Calculated properties

According to r²SCAN, PbCd2SnSe4 (Pmmm) has a density of 7.023 g/cm³, a mean distance to the nearest neighbour of 2.930 Å, a lattice constant a of 4.166 Å, a lattice constant b of 5.889 Å, a lattice constant c of 8.352 Å and a mean distance from the Se site to its 6 nearest neighbours of 2.948 Å.

At the GGA-PBEsol level, Hf2Pt2Co2ZnGa (P-4m2) (at 3 GPa) shows a change in volume of -1.485 %.

At the r²SCANh level, In2 Se5 Sr2 (Ima2, orthorhombic) shows a calculated band gap of 0.97 eV.

According to HSE06+D3(BJ), S2 Sn3 Te4 (P3m1, trigonal) has a density of states within about 0.2 eV of the Fermi level of 0.169 states/eV per atom.

According to GGA-PBEsol, Heusler TiRu$_{2}$Al has a formation energy of -0.74 eV per atom.

At the mBJ level, Ag1 Ga2 Na1 Se4 (I-42m, tetragonal) shows an electron effective mass of 0.24 electron masses.

At the PET-MAD-S 1.6 (machine-learned potential) level, BaTi2O5 (Pnma) (-0.8% uniaxial strain along [010]) shows a volume of 13.8 Å³ per atom. Experimentally, unstrained BaTi2O5 (C2) has a volume of 12.70 Å³/atom (293 K, diffraction).

At the LDA level, chromium sulfide chloride (Pmmn, orthorhombic) (-0.5% biaxial strain in the (001) plane) shows a largest spin moment on one atom of 2.706 μB, a magnetocrystalline anisotropy (positive for an easy axis) of -0.016 meV/atom, a magnetocrystalline anisotropy per volume (positive for an easy axis) of -0.130 MJ/m³ and an orbital moment of the most magnetic element of -0.029 μB.

At the evGW0@r²SCAN level, Ag2 Al2 S3 Te1 (C2, monoclinic) (+1.6% uniaxial strain along [001], other dimensions held) shows a calculated smallest direct gap of 2.909 eV.

According to r²SCAN, Sc4RhCu2Pb (R-3m) has a volume of 18.8 Å³ per atom.

At the HSE level, Al1 Ga1 Mg1 S1 Se2 Te1 (P1, triclinic) shows a lattice constant a of 5.733 Å, a lattice constant b of 5.956 Å, a lattice constant c of 6.694 Å, a density of 3.948 g/cm³ and a mean distance to the nearest neighbour of 2.387 Å.

At the GGA-PBEsol level, Ga1 Sc5 Te4 (I4/m, tetragonal) (at 0.5 GPa) shows a volume of 23.6 Å³ per atom.